formula & symmetry & functional & mean atomic volume [Å3/atom] & expt. \\
\hline
PbBiF5 & P4/nmm & r2SCAN+rVV10 & 14.4 & - \\
NaMn$_2$AsO & P4mm, #99 & r²SCAN & 18.0 & - \\
GeCl4 & P21/c & HSEsol & 35.3 & volume = 29.76 Å³/atom (193 K, diffraction) \\
CoFeO$_3$ & R3c, #161 & r2SCAN+U & 9.3 & - \\
V$_2$H$_2$O & C2/m, #12 & r²SCAN & 9.6 & - \\
Tl$_3$ScF$_6$ & P4/mnc, #128 & r²SCAN & 18.9 & - \\
CsCoFeSe$_3$ & Ama2, #40 & r2SCAN+rVV10 & 27.2 & - \\
K2TiTeS2 & Cmcm & HSEsol & 28.1 & - \\
NaBiSeS & Cc, #9 & HSE06+D3 & 23.8 & - \\
rubidium & Fm$\bar{3}$m, #225 & r²SCAN & 95.3 & Rb (Im-3m): volume = 87.10 Å³/atom (5 K, diffraction) \\
GdScTa$_2$B$_6$ & Pmc2$_1$, #26 & r²SCAN & 11.4 & - \\
Ni$_6$Si$_2$B & P$\bar{6}$2m, #189 & GGA-PBE & 10.3 & volume = 10.38 Å³/atom (diffraction) \\
MgCrVO$_4$ & P4$_1$22, #91 & r2SCAN+U & 10.5 & - \\
SiIF5 & Cm & r2SCAN+rVV10 & 18.3 & - \\
RaSr$_2$TeO$_6$ & Imm2, #44 & r²SCAN & 16.0 & - \\
KAgZnF$_4$ & I4mm, #107 & HSE & 14.9 & - \\
sodium tetrachlorozincate & I$\bar{4}$, #82 & r2SCANh & 29.3 & - \\
K$_3$TaSe$_5$ & P6$_3$/m, #176 & r2SCAN+rVV10 & 27.5 & - \\
ZnAl$_3$TiN$_5$ & R3m, #160 & HSE & 10.4 & - \\
Zr(HPO3)2 & P-3m1 & r2SCAN+rVV10 & 12.3 & volume = 12.89 Å³/atom (diffraction) \\
KPb2ReO6 & P21/m & r²SCAN & 20.6 & - \\
manganese sulfide & P4/nmm, #129 & r2SCAN+rVV10 & 19.6 & MnS (F-43m): volume = 21.95 Å³/atom (diffraction) \\
magnesium aluminate spinel & Fd$\bar{3}$m, #227 & r2SCAN+rVV10 & 9.4 & volume = 9.87 Å³/atom (diffraction) \\
Ba$_3$AgCoFeO$_8$ & Cm, #8 & r2SCAN+U & 15.6 & - \\